Calculated properties

Ba3Fe10SnO20 [C2/m] | r²SCAN | shear modulus: 40 GPa | modulus of elasticity in tension: 106 GPa
Zr₄BN [P2/m, #10] | r²SCAN | shear modulus: 55 GPa | modulus of elasticity in tension: 144 GPa
KNa₂GdBr₆ [P2₁, #4] | r²SCAN | shear modulus: 7 GPa | modulus of elasticity in tension: 18 GPa
Ca2InPN4 [I-4] | r²SCAN | shear modulus: 33 GPa | modulus of elasticity in tension: 89 GPa
GdNi4Al [Cmmm] | r²SCAN | shear modulus: 70 GPa | modulus of elasticity in tension: 182 GPa
NbNiSi [Pnma, #62] | r2SCAN+rVV10 | shear modulus: 106 GPa | modulus of elasticity in tension: 276 GPa
Hf₂Zn [I4/mmm, #139] | r2SCAN+rVV10 | shear modulus: 67 GPa | modulus of elasticity in tension: 170 GPa
Zr3SiC [Cmcm] | r²SCAN | shear modulus: 98 GPa | modulus of elasticity in tension: 243 GPa
Sc₇WB₂₄O₄₈ [P1, #1] | r²SCAN | shear modulus: 27 GPa | modulus of elasticity in tension: 68 GPa
Zr₂Zn₂Al [Fdd2, #43] | r²SCAN | shear modulus: 64 GPa | modulus of elasticity in tension: 163 GPa
Cs₆Ge₂O₇ [P2₁/c, #14] | r²SCAN | shear modulus: 15 GPa | modulus of elasticity in tension: 38 GPa
IrCuZn [C2/m, #12] | r²SCAN | shear modulus: 70 GPa | modulus of elasticity in tension: 189 GPa
NiIn₃₁Te₁₆S₃₂ [Cm, #8] | r2SCAN+rVV10 | shear modulus: 13 GPa | modulus of elasticity in tension: 33 GPa
ScAl [Cmcm, #63] | r²SCAN | shear modulus: 54 GPa | modulus of elasticity in tension: 132 GPa
Cu₃AlS₄ [P4̄3m, #215] | r²SCAN | shear modulus: 28 GPa | modulus of elasticity in tension: 77 GPa
ErV₃O₉ [C2/c, #15] | r²SCAN | shear modulus: 18 GPa | modulus of elasticity in tension: 46 GPa
Mg₄O(AsO₄)₂ [P2₁/c, #14] | r²SCAN | shear modulus: 54 GPa | modulus of elasticity in tension: 136 GPa
ScHf₄N₅ [R3̄m, #166] | r²SCAN | shear modulus: 171 GPa | modulus of elasticity in tension: 423 GPa
ScCoAl [Cmcm, #63] | r²SCAN | shear modulus: 59 GPa | modulus of elasticity in tension: 151 GPa
Ca3Si2O7 [P21/c] | r²SCAN | shear modulus: 48 GPa | modulus of elasticity in tension: 123 GPa
CaZrNi₂As₂ [P3̄m1, #164] | r2SCAN+rVV10 | shear modulus: 56 GPa | modulus of elasticity in tension: 145 GPa
zinc-blende cadmium selenide [F4̄3m, #216] | r²SCAN | shear modulus: 15 GPa | modulus of elasticity in tension: 42 GPa; vs observed: CdSe (F-43m): Young's modulus 53 GPa (film, on GaSb (211)B substrate, nanoindentation); CdSe (P63mc): shear modulus 15.3 GPa
Fe2SiO4 [Pnma] | r2SCAN+rVV10 | shear modulus: 50 GPa | modulus of elasticity in tension: 134 GPa; vs observed: shear modulus 50.7 GPa (fayalite (olivine), single crystal, 298 K, isotropic average), Young's modulus 141 GPa (296 K, from the bulk modulus and Poisson's ratio measured by Chung)
NbMo₄Ni₄P₄ [I4/m, #87] | r²SCAN | shear modulus: 101 GPa | modulus of elasticity in tension: 268 GPa